Computed values

SevenNet-l3i5 (machine-learned potential) gives Ca2ZrVS6 (space group P-3m1) (remark: without LO-TO splitting) a highest-frequency Γ mode without LO–TO splitting of 390 cm^-1.

PET-OMat-S (machine-learned potential) predicts that L12 NbZn3 has a lowest Γ-point phonon frequency excluding acoustic modes (imaginary reported as negative) of 145.1 cm^-1.

GGA-PBEsol gives ScInN2 (space group R-3m) (-1.5% uniaxial strain along [0001]) an elastic strain energy of 2.651 meV/atom and a longitudinal stress in uniaxial tension (+) or compression (−) of -4.739 GPa.

Measurements on ZrN (Fm-3m) find a bulk modulus of 248 GPa. GGA-PBE predicts that B1 ZrN has an incompressibility of 250 GPa.

GGA-PBE predicts that CdGeS2 (space group I4/mcm) (+2.4% biaxial strain in the (001) plane) (remark: doubtful: it includes the strain energy of another functional's geometry) has an elastic strain energy of -8.337 meV/atom.

r²SCAN gives HfTi5N6 (space group P-1) (+1.2% biaxial strain in the (100) plane) a V/N of 10.1 Å3/atom.

r²SCAN gives a two-dimensional structure of Ga2SeS a lowest Γ-point phonon frequency excluding acoustic modes (imaginary reported as negative) of 64.75 cm^-1.

r²SCAN+D3(BJ) predicts that 4H-GaSe (+0.5% uniaxial strain along [11-20]) has a mean lateral strain ε_lat of -0.100 %.

rSCAN predicts that a two-dimensional structure of AsTeCl has a computed energy gap of 2.13 eV.

SevenNet-l3i5 (machine-learned potential) predicts that TiMoAl2 (space group Amm2) (remark: without LO-TO splitting) has a highest-frequency Γ mode without LO–TO splitting of 358 cm^-1.

GGA-PBEsol gives Mn2Ir3Cu3 (space group P-4m2) (at 15 GPa) a DOS near E_F (about ±0.2 eV) of 0.692 states/eV per atom, a spin polarisation of the electronic states near the Fermi level of 34.99 % and a maximum local spin moment of 2.944 μ_B.

GGA-PBEsol gives Zr2CN (space group P4/mmm) (+1.5% uniaxial strain along [001]) a lowest Γ-point phonon frequency excluding acoustic modes (imaginary reported as negative) of 211.0 cm^-1.

SevenNet-0 (machine-learned potential) predicts that PbAl2SnO6 (space group I-42m) has a formation energy per atom of -2.01 eV atom⁻¹.

TPSS predicts that fluorite ZrO2 has a reciprocal of the direction-averaged inverse hole effective mass of 0.710 mₑ.

GGA-PBEsol predicts that Ni2MnGa (space group I4/mmm) (+1.5% uniaxial strain along [100]) has a V/N of 11.6 Å3/atom.

RPBE predicts that Ti2PtAg (space group P4/mmm) (remark: doubtful) has a Fermi velocity averaged over the Fermi surface of 2.752 10⁵ m/s.